Simulation summary

DFT (PBE) gives hexagonal WC an atomic volume of 10.5 Å³/atom. In the lab, it shows a volume of 10.38 Å³/atom (diffraction).

DFT (PBEsol) predicts that antifluorite Rb2S [Fm-3m] (-3% biaxial strain in the (001) plane) has an E_strain of 8.666 meV atom⁻¹ and a mean in-plane stress σ∥ (positive = tensile) of -1.245 GPa.

GLLB-SC predicts that ordered Cd0.75Zn0.25Se0.5Te0.5 [Cm] (uniaxial [001] strain of -1%) has a calculated min. direct gap of 1.159 eV.

DFT-LDA gives YScAlN3 [P3m1] (uniaxial [1-100] strain of -2.4%) a mean transverse strain ε_trans of 0.638 %.

DFT (PBEsol) gives Si6GeSn5 [Cm] (+4.5% shear, axes [010] and [001]) an average nearest-neighbor distance of 2.461 Å, a shortest Sn–neighbor distance in the first coordination shell of 2.569 Å and a d_max from Sn to its first coordination shell of 2.836 Å.

r2SCAN+rVV10 gives Co2OSeI2 [Pmm2] a net spin moment of 0.46 μB per atom.

PET-OMAD-S (machine-learned potential) gives Ge6SSe2Te3 [C2] a formation enthalpy of -0.16 eV per atom.

DFT (PBE) gives NdS [Fm-3m] (-1.2% uniaxial strain along [001]) a net spin moment of 1.82 μB per atom.

PET-OMat-S (machine-learned potential) predicts that TiRe [Cmmm] (remark: without LO-TO splitting) has a highest-frequency Γ mode without LO–TO splitting of 254 cm⁻¹.

PBE+U gives NaFeTlO3 [Fddd] an a of 7.057 Å, a lattice parameter b of 9.058 Å and a c-axis length of 19.36 Å.

LDA (VWN) predicts that Pb4SnSe5 [R-3m] (remark: doubtful: the gap is so narrow that the bands may be crossed or inverted) has a calculated band gap of 0.14 eV.

SevenNet-l3i5 (machine-learned potential) gives a sheet of P (+0.8% biaxial strain in its plane) a lowest zone-center optical phonon frequency (negative if imaginary) of 138.4 cm⁻¹.

DFT (PBE) predicts that cubic Li3Sb (using the Li3Bi cell parameters) has a total (electronic + ionic) dielectric constant of 29.5.

LAK gives Li2TaNbO6 [R3] (+1.6% biaxial strain in the (0001) plane) (remark: doubtful) a me* of 1.83 m_e.

optB88-vdW gives NbMoS4 [Pm] an atomic volume of 19.0 Å³/atom.

DFT (PBE) gives InGaAlSb3 [Cm] a formation enthalpy of -0.14 eV per atom.

Tersoff (force field) predicts that SiGe [P-6m2] (-2% uniaxial strain along [11-20]) (remark: without LO-TO splitting) has a highest-frequency Γ mode without LO–TO splitting of 505 cm⁻¹. When Si0.5Ge0.5 (diamond-type random alloy, Fd-3m) is measured, the highest zone-centre phonon is 490 cm⁻¹ (film, 300 K, Raman scattering).

DFT (PBEsol) predicts that CsLuS2 [P63/mmc] (-3% biaxial strain in the (0001) plane) has a calculated band gap of 1.63 eV.

DFT (PBE) predicts that TaNb6P7 [R-3m] has a mean density of states in a window of roughly ±0.4 eV centred on EF of 0.712 states/eV per atom.

optB88-vdW gives HfSTe [P-6m2] a mean density of states in a window of roughly ±0.2 eV centred on EF of 0.477 states/eV per atom.

PBE+D3(BJ) gives TaVS2Se2 [P3m1] an atomic volume of 19.1 Å³/atom.

DFT (r2SCAN) gives a 2D slab of ordered InTe0.25Se0.25S0.5 (uniaxial strain of -2% in the sheet plane, transverse to the shortest primitive vector) a calculated band gap of 1.91 eV.

PET-OMat-S (machine-learned potential) gives KBe2BO3F2 [R32] (uniaxial [11-20] strain of +0.8%) an atomic volume of 12.5 Å³/atom. When unstrained KBe2BO3F2 (R32) is measured, the volume is 11.78 Å³/atom (diffraction).

DFT (PBEsol) gives GeSSe [Cc] (uniaxial [001] strain of -1%) an atomic volume of 25.3 Å³/atom.